First-principles data

r2SCAN predicts that CsBeNbO$_4$ in F-43m, No. 216 has a mean atomic volume of 18.4 Å³/atom.
r2SCAN+rVV10 gives Cs$_2$AuOH in P2$_1$/m, No. 11 a calculated band gap of 2.79 eV.
r2SCAN gives Na$_2$MgSiO$_4$ in Pc, No. 7 a calculated density of 2.68 g/cm3, an E$_{hull}$ (compound itself excluded from the hull) of -9 meV atom⁻¹ and a cohesive energy (E$_{coh}$) of 5.16 eV/atom.
r2SCAN+rVV10 predicts that NaGeTaS5 in P-1 has a calculated density of 3.93 g/cm3 and a cohesive energy (E$_{coh}$) of 4.51 eV/atom.
HSE06 predicts that SmSI in R-3m, No. 166 (remark: 4f levels left out) has a calculated minimum vertical gap between the valence and conduction bands of 3.56 eV.
PBE predicts that Na3ScAg2 in P4/mmm has a ΔH$_f$ of -0.10 eV/atom.
r2SCAN gives WMo2Te2O15 in Cc an ion-clamped dielectric constant of 5.37, a largest principal refractive index of 2.44 and a largest principal component of the Born dynamical charge on molybdenum of 7.96 e.
the Bethe-Salpeter equation (on r2SCAN's bands) gives sodium amide in C2/c, No. 15 a BSE binding energy of the lowest singlet exciton of 0.752 eV, a first bright exciton energy above S$_1$ of 0.000 meV, a total oscillator strength of the lowest bright exciton of 2.01 per nm³, a first bright exciton's oscillator strength in its most strongly absorbed polarisation of 6.0 per nm³ and an exciton singlet–triplet splitting of 190.3 meV.
r2SCAN gives CaYAgS$_3$ in R3m, No. 160 a calculated band gap of 1.88 eV.
r2SCAN+rVV10, from the optical spectrum gives Ir$_4$PtBe$_7$ in P4/mmm, No. 123 (wavelength: 633, thickness: 10) a free-carrier plasma energy of 6.48 eV.
r2SCAN+rVV10 predicts that BaI2·H2O in Pnma has a bulk modulus K of 24 GPa.
r2SCAN+rVV10 gives Rb$_3$TaO$_4$ in Cm, No. 8 a mean atomic volume of 22.2 Å³/atom.
a calculation of effective masses (r2SCAN on HSE06's structure, without spin-orbit coupling) gives Rb$_2$Pb$_2$O$_3$ in R32, No. 155 a r²SCAN mean hole effective mass m$_h$* of 0.42 m_0, a DOS effective mass of electrons m$_{de}$ of 0.81 m_0, an electron effective mass in the lightest direction of 0.53 m_0, a largest principal value of the conduction-band effective mass tensor of 0.85 m_0, an energy separation to the next conduction band at the CBM of 0.11 eV and a hole density-of-states effective mass of 0.40 m_0.
r2SCAN predicts that palladium(II) oxychloride in I4$_1$/amd, No. 141 has a calculated band gap of 1.04 eV.
r2SCAN+rVV10 predicts that CsScTe$_2$ in P6$_3$/mmc, No. 194 has a magnetic moment of 0.00 Bohr magnetons per atom.
r2SCAN+rVV10 predicts that Mg$_2$InTe$_2$I$_3$ in P3m1, No. 156 has a conduction-band effective mass of 0.50 m_0.
DD-RSH-CAM with spin-orbit coupling gives PbGa$_2$Br$_4$ in Cmmm, No. 65 an offset of the lowest direct gap above the band gap calculated with DD-RSH-CAM of 0.06 eV.
r2SCAN gives zinc orthotitanate in Cc, No. 9 a calculated density of 5.34 g/cm3 and a cohesive energy (E$_{coh}$) of 5.05 eV/atom. Experimentally, Zn2TiO4 (spinel, Fd-3m) has a density of 5.32 g/cm³ (X-ray density).
r2SCAN predicts that La$_3$Tl in Pm-3m, No. 221 has a mean atomic volume of 32.7 Å³/atom. As measured, it has a volume of 32.39 Å³/atom (diffraction).
r2SCAN+rVV10 gives RbBr$_5$ in P6$_3$/mmc, No. 194 a mean atomic volume of 36.9 Å³/atom.
r2SCAN, of the electrons alone, at long wavelengths predicts that LaBiO$_2$Te in C2/m, No. 12 has a linear birefringence of 0.350 and an optical index n of 2.988.
r2SCAN+rVV10 predicts that cubic perovskite sodium tantalate has a ΔH$_f$ of -2.91 eV/atom. Experiment gives NaTaO3 (orthorhombic perovskite, Pnma) a formation enthalpy of -1378 kJ/mol (powder, 298 K, oxide melt solution calorimetry with thermochemical cycle).
r2SCAN predicts that GeSbSe2Br in R3m has an ion-clamped dielectric constant of 12.99.
r2SCAN gives Na$_2$CdSn in P6$_3$/mmc, No. 194 a mean atomic volume of 27.2 Å³/atom. Measurements on it find a volume of 27.25 Å³/atom (diffraction).